## ZrAu₃NaTe₄ (No. 111)
DFT-PBEsol results
elastic constant C33: 66.36 GPa
elastic constant C44: 2.84 GPa
Poisson's ratio (Hill average): 0.418

## HfTiS4 (P-3m1)
r²SCAN+rVV10 results
mean electron effective mass: 1.06 m_e

## GaIrRuCr (No. 160), uniaxial strain ∥ [11̄00]: +2%, transverse dimensions constant
DFT-r2SCAN results
largest spin moment on one atom: 2.453 μB
energy relative to the unstrained cell: 7.265 meV/atom
uniaxial stress, positive in tension: 8.364 GPa

## PbGeSe₂ (No. 166)
DFT-r2SCAN results
formation energy: -0.38 eV/atom

## MgGeAl₂In₂Se₈ (No. 8)
MACE-MPA-0 (machine-learned potential) results
lowest optical phonon at the zone centre (negative if imaginary): 25.89 cm⁻¹

## PtTiSi (No. 189)
rev-vdW-DF2 results
remark: doubtful: it includes the strain energy of another functional's geometry
energy relative to the Pnma structure: 43.07 meV/atom

## C₂H₁₂N₁₂O₄ (No. 15), P = 3 GPa
rVV10 results
remark: doubtful: two programs disagree under rVV10
mean electron effective mass: 8.73 m_e

## dicalcium ruthenate (No. 64), P = 8 GPa
DFT-PBEsol results
remark: doubtful
volume: 11.6 Å³/atom
experiment: Ca2RuO4 (Pbca) at ambient pressure: volume 12.69 Å³/atom (diffraction)